DFT results

Calculations on BaIr (R-3m) (at 6 GPa) with r2SCAN yield a volume per atom of 26.2 Å3/atom.
With r2SCAN, we obtain for LaCuSi (P6₃/mmc) a density of states N(E) averaged over approximately EF ± 0.2 eV of 0.407 states/eV per atom.
As measured, MnCoGe (P63/mmc) has a = 4.087, c = 5.316 Å (hexagonal Ni2In-type, X-ray diffraction). Calculations on hexagonal MnCoGe with r2SCAN yield a unit cell dimension a of 4.068 Å, a c of 5.324 Å, a density of 8.115 g cm⁻³, an average nearest-neighbour interatomic distance of 2.453 Å, a shortest Ge nearest-neighbour distance of 2.349 Å and a distance from germanium to the furthest atom in its first coordination sphere of 2.700 Å.
Calculations on Zr₄GaSi (I422) with HSE06 (remark: doubtful: it includes the strain energy of another functional's geometry) yield an E_f of -0.70 eV per atom.
Calculations on SrMg2H6 (P-31m) (-2.25% biaxial strain in the (11-20) plane, other dimensions held) with optPBE-vdW yield a lowest zone-centre optic mode frequency (negative when imaginary) of 86.11 cm^-1.
With r2SCAN, we obtain for HfTi2Ru3Fe3Ge3 (Imm2) an average distance from Hf to its 8 nearest neighbors of 2.622 Å.
With N12-SX, we obtain for HfSnPt₂Se₈ (P2/m) (-1.2% [100] uniaxial strain) a theoretical Eg of 1.02 eV.
With r2SCAN, we obtain for ordered Cs₁.₅Rb₀.₅AuAs₀.₅P₀.₅ (Pm) a volume per atom of 35.3 Å3/atom.
Calculations on Lu₃O₄Br (P4/mmm) (keeping the La₃O₄Br lattice) with r2SCAN yield an average nearest-neighbour interatomic distance of 2.443 Å and a Lu-site bond distance averaged over the first neighbor shell of 2.326 Å.
With r2SCAN, we obtain for CuMg₂As₂O₈ (P1̄) an E_f of -1.86 eV per atom.
Calculations on Sc4O4I3Br (Cm) with HSE06+D3(BJ) yield a bulk elastic modulus of 43 GPa.
With PBEsol, we obtain for YLuO₃ (Pnma) ((001) in-plane biaxial strain of +4.5%, no out-of-plane cell relaxation) a lowest zone-centre optic mode frequency (negative when imaginary) of 28.75 cm^-1, an average ε∞ of 4.478 and a directionally averaged long-wavelength refractive index of 2.116.
With r2SCAN, we obtain for ordered Y₂Hf₀.₅Zr₀.₅Zn₃ (C2/m) a density of 6.730 g cm⁻³, an average nearest-neighbour interatomic distance of 2.945 Å, a unit cell dimension a of 14.75 Å, a lattice constant b of 4.900 Å, a c of 8.498 Å and an interaxial angle β in the conventional cell of 125.2 degrees.
Calculations on CsB₃S₅ (P1) with mBEEF yield an E_f of -0.79 eV per atom.
Calculations on CdNbIr₂ (P4/mmm) with BEEF-vdW (remark: without LO-TO splitting) yield a maximum zone-center phonon frequency (no LO-TO splitting) of 216 cm^-1.
Calculations on ordered Cd₀.₂Zn₀.₈O (I4/mmm) with PBEsol yield a bulk elastic modulus of 169 GPa.
Calculations on Ti₄Mo₃Pt (Pmmm) with r2SCAN+rVV10 yield a density of states N(E) averaged over approximately EF ± 0.2 eV of 1.008 states/eV per atom.
As measured, ScSe (Fm-3m) has a volume of 20.09 Å³/atom (diffraction). Calculations on ScSe (P-6m2) with PBEsol yield a volume per atom of 19.9 Å3/atom.
With BLYP, we obtain for Zn₂ZrO₄ (Imma) an E_f of -2.36 eV per atom.
Calculations on Li₅VO₅ (C2/m) with vdW-DF2 (remark: doubtful) yield a mh* (harmonic average over directions) of 1.649 m_0.
With LDA, we obtain for anti-NiAs-type niobium nitride (-0.8% [0001] uniaxial strain) a density of states N(E) averaged over approximately EF ± 0.2 eV of 0.205 states/eV per atom, an average Fermi velocity of 5.008 10⁵ m/s, an energy relative to the unstrained structure of 1.326 meV atom⁻¹ and a uniaxial stress σ (positive in tension) of -4.834 GPa.
With PBEsol, we obtain for ordered Al₀.₂₅In₀.₇₅As₀.₂₅Sb₀.₇₅ (Cm) an isotropic aggregate VP of 3.856 km/s, a speed of sound (shear waves, polycrystal) of 2.104 km/s and a Debye characteristic temperature from elastic data of 221.4 K.
With PBEsol, we obtain for MoPt₂Ag (P4/mmm) (remark: doubtful) a ρ(300 K) of 12.2 μΩ cm.
In the lab, C2HgN2S2 (C2/m) at ambient pressure shows a volume of 20.12 Å³/atom (diffraction). Calculations on C₂HgN₂S₂ (C2/m) (under an applied pressure of 0.5 GPa) with rVV10 yield a volume per atom of 19.1 Å3/atom.
Calculations on ordered Mg₀.₅Cd₀.₂₅Hg₀.₂₅Te (Pm) with SOGGA yield a CBM effective mass of 0.11 m_0.
With HSE06, we obtain for cesium auride oxide (P6₃/mmc) a theoretical Eg of 2.40 eV.
With SCAN+rVV10, we obtain for TiAs₂O₆H₂ (P3̄) an E_f of -1.61 eV per atom.
Calculations on Ba₂HFBr₂ (P4̄m2) with optB88-vdW yield an E_f of -2.75 eV per atom.
With HSEsol, we obtain for ordered Mg₀.₇₅Cd₀.₂₅S₀.₂₅Se₀.₂₅Te₀.₅ (Cm) (under an applied pressure of 3 GPa) a theoretical smallest valence-to-conduction band gap at the same k-point of 2.395 eV.
Calculations on Cu₃Hg₂In₃Te₈ (P4̄) with HSE06 yield a CBM effective mass of 0.06 m_0.
Calculations on SnGeO4 (P-421m) with HSE06 yield a theoretical smallest valence-to-conduction band gap at the same k-point of 3.017 eV.
With PBEsol, we obtain for Pt₂RhAl (P4/mmm) a volume per atom of 14.2 Å3/atom.